Q: What does MACE-MPA-0 (machine-learned potential) give for Li$_2$InGaTe$_4$ (space group No. 121)?
A: The energy of formation is -0.6 eV per atom.

Task: estimate the PET-MAD-S 1.6+D3(BJ) (machine-learned potential) result for AsAt$_3$ (space group No. 148).
Answer: energy of formation -0.3 eV per atom

Q: What does vdW-DF3-opt2 give for Pt$_2$SSe$_2$Te (space group No. 156)?
A: The energy of formation is -0.4 eV per atom.

Q: What does hybrid DFT (HSE06) give for RuPtCuAl (space group No. 47)?
A: The energy of formation is -0.5 eV per atom.

Q: What does hybrid DFT (HSE06) give for In$_5$AlAs$_2$Sb$_4$ (space group No. 156) (remark: doubtful: it includes the strain energy of another functional's geometry)?
A: The energy of formation is -0.3 eV per atom.

Q: What does PBEsol+D3(BJ) give for CaB$_2$O$_4$ (space group No. 66) (remark: doubtful: it includes the strain energy of another functional's geometry)?
A: The energy of formation is -2.8 eV per atom.
Measurements on CaB2O4 (Pbcn) find a formation enthalpy of -2022.1 kJ/mol (298 K).

Task: estimate the PET-OMAD-S (machine-learned potential) result for CaLuS$_2$ (space group No. 123).
Answer: energy of formation -2.0 eV per atom

Q: What does r²SCAN+D3(BJ) give for TiSn$_3$SSe$_7$ (space group No. 156)?
A: The energy of formation is -0.7 eV per atom.

Task: estimate the PET-OMat-S+D3(BJ) (machine-learned potential) result for HfSe2I2 (space group C2/m).
Answer: energy of formation -1.0 eV per atom

Task: estimate the PET-OMat-S (machine-learned potential) result for Ti$_2$Ni (space group No. 139).
Answer: energy of formation -0.3 eV per atom
In experiments on Ti2Ni (Fd-3m), the formation enthalpy is -75.8 kJ/mol (give or take 0.018, by solution calorimetry).

Q: What does DFT-PBEsol give for LiNbSe$_3$ (space group No. 161)?
A: The energy of formation is -0.8 eV per atom.

Task: estimate the r²SCAN+SOC result for Hf3N (space group P6322).
Answer: energy of formation -1.1 eV per atom

Task: estimate the PET-OMAD-S (machine-learned potential) result for PdCd (space group No. 51).
Answer: energy of formation -0.4 eV per atom

Task: estimate the DFT-PBEsol result for CrAl (space group No. 63).
Answer: energy of formation 0.1 eV per atom

Task: estimate the hybrid DFT (HSE06) result for Cu$_2$NiPbO$_4$ (space group No. 10) (remark: not the ground state).
Answer: energy of formation -0.8 eV per atom

Q: What does r²SCAN+D3(BJ) give for Cs6OPo2 (space group P-3m1)?
A: The energy of formation is -1.2 eV per atom.

Task: estimate the DFT (r2SCAN) result for Mg$_2$Cd$_3$O$_5$ (space group No. 139).
Answer: energy of formation -1.8 eV per atom

Q: What does DFT (LDA) give for CrPt$_2$Ni$_2$ (space group No. 12) (remark: not the ground state; doubtful: it includes the strain energy of another functional's geometry)?
A: The energy of formation is -0.1 eV per atom.

Q: What does MACE-MPA-0 (machine-learned potential) give for Pd$_3$InSnBi (space group No. 146)?
A: The energy of formation is -0.3 eV per atom.

Q: What does DFT (r2SCAN) give for Ga$_3$PAsSb (space group No. 8)?
A: The energy of formation is -0.4 eV per atom.

Q: What does MS1 give for ZnLaYAl (space group No. 216)?
A: The energy of formation is -0.4 eV per atom.

Task: estimate the DFT-PBEsol result for In$_5$AlAs$_6$ (space group No. 146).
Answer: energy of formation -0.2 eV per atom

Task: estimate the DFT (r2SCAN) result for Cd$_5$Be$_3$Se$_4$Te$_4$ (space group No. 160).
Answer: energy of formation -0.5 eV per atom

Task: estimate the r²SCAN+rVV10 result for Y$_4$RuAg$_3$ (space group No. 123).
Answer: energy of formation -0.4 eV per atom